According to BLYP, Mg$_4$S$_3$O$_5$ in R3 has a theoretical band-gap energy of 2.25 eV.

At the HSE06 hybrid DFT level, Al$_3$PAs$_2$ in P3m1 (+0.8% isotropic strain within the (0001) plane) shows a theoretical band-gap energy of 2.12 eV.

At the r2SCAN+rVV10 level, Y2S2BrI in Pmm2 (on the lattice of Sc2S2BrI) shows a theoretical band-gap energy of 2.28 eV.

At the DSH level, MgCd$_2$Te$_3$ in Cmc2$_1$ (uniaxial strain ∥ [001]: -0.75%) shows a theoretical band-gap energy of 2.62 eV.

According to HSE06 hybrid DFT, In4N2PAs in P-42m has a theoretical band-gap energy of 0.00 eV.

At the r2SCAN meta-GGA level, Y$_2$Se$_2$Te in Immm (using the Sc$_2$Se$_2$Te cell parameters) shows a theoretical band-gap energy of 0.97 eV.

According to HSE06 hybrid DFT, ordered Sn$_{0.1}$Si$_{0.9}$ in I$\bar{4}$ has a theoretical band-gap energy of 1.15 eV.

According to HSE06 hybrid DFT, monoclinic Ba$_2$BiTaO$_6$ has a theoretical band-gap energy of 3.53 eV. In experiments on Ba2BiTaO6 (R-3), the band gap is 3.2 eV (film, 40 nm, optical absorption).

According to RS-DDH, YInF6 in Fm-3m has a theoretical band-gap energy of 11.40 eV.

According to r2SCAN meta-GGA, ordered Sn$_{0.5}$Ge$_{0.25}$Si$_{0.25}$ in P$\bar{4}$m2 has a theoretical band-gap energy of 0.27 eV.

According to HSE06 hybrid DFT, In$_2$GaAlSb$_3$As in P1 (+1% isotropic strain within the (001) plane) has a theoretical band-gap energy of 0.70 eV.

At the DD-RSH-CAM level, ZnSnSeO$_6$ in P312 (using the CdSnSeO$_6$ cell parameters) shows a theoretical band-gap energy of 3.88 eV.

According to WC, TiNi$_2$P$_2$ in P$\bar{3}$m1 has a theoretical band-gap energy of 0.00 eV.

According to HISS, V$_2$Al in Cmcm (+3% equibiaxial strain in (010), other strain components zero) has a theoretical band-gap energy of 0.00 eV.

According to optB88-vdW, Ta$_3$NbV$_2$C$_6$ in P4mm has a theoretical band-gap energy of 0.00 eV.

At the WC level, BaCa4O5 in C2/m shows a theoretical band-gap energy of 2.99 eV.